Simulation summary

Within r²SCAN+D3(BJ), CdHg₅Se₂Te₄ [Cm] (under 1 GPa pressure) is found to have a calculated Eg of 0.00 eV.
Sr₂HfPtO₆ [C2/m] (-1.5% (001) biaxial strain) was studied in SevenNet-l3i5 (machine-learned potential), where its V/N equals 13.1 Å^3/atom.
Within PBEsol, CuSn₄ [Ccce] (uniaxial strain ∥ [010]: +1%) (remark: without LO-TO splitting) is found to have a maximum zone-center phonon frequency (no LO-TO splitting) of 156 cm⁻¹.
Within r²SCAN, CuAu-I ordered InGaAs₂ (uniaxial strain ∥ [001]: +2%) is found to have an elastic strain energy of 2.190 meV atom⁻¹ and a uniaxial normal stress (compression negative) of 1.426 GPa.
Within HSE03, Hf₄Ta₄SiGe₃ [Amm2] is found to have a V/N of 18.2 Å^3/atom.
Sb₂S₅ (antimonic sulfide) [C2/c] was studied in LDA, where its bulk modulus equals 37 GPa.
Within HSE06, CdIn₂Te₄ (cadmium indium telluride) [I4/m] is found to have a lattice parameter along the a axis of 8.374 Å, a cell parameter along the c axis of 7.316 Å, a density of 5.518 g cm⁻³ and an average nearest-neighbor distance of 2.842 Å. Experiment gives CdIn2Te4 (defect chalcopyrite, I-4) a density of 5.9 g/cm³.
Within r²SCAN, VCrPt₄ [Pmmm] (remark: doubtful) is found to have a V/N of 14.6 Å^3/atom.
Within PBEsol, SrInAlGe₂ [P3m1] is found to have a V/N of 24.4 Å^3/atom.
pyrite-type PtBi2 [Pa-3] was studied in PBEsol, where its density equals 13.40 g cm⁻³, its average nearest-neighbor distance equals 2.778 Å, its lattice parameter along the a axis equals 6.723 Å and its average of the 4 shortest interatomic distances from the Bi site equals 2.840 Å. Experimentally, PtBi2 (Pa-3) has a density of 13.526 g/cm³ (pyrite, 298 K) and a = 6.696 Å (cubic beta phase, single crystal, X-ray diffraction).
Within r²SCAN, Li₃VSe₂Te₂ [Cmm2] (same cell size and shape as Li₃NbSe₂Te₂) (remark: without LO-TO splitting) is found to have a maximum zone-center phonon frequency (no LO-TO splitting) of 412 cm⁻¹.
Within PBEsol, TaRh₂Ru [P4/mmm] is found to have a bulk modulus of 298 GPa.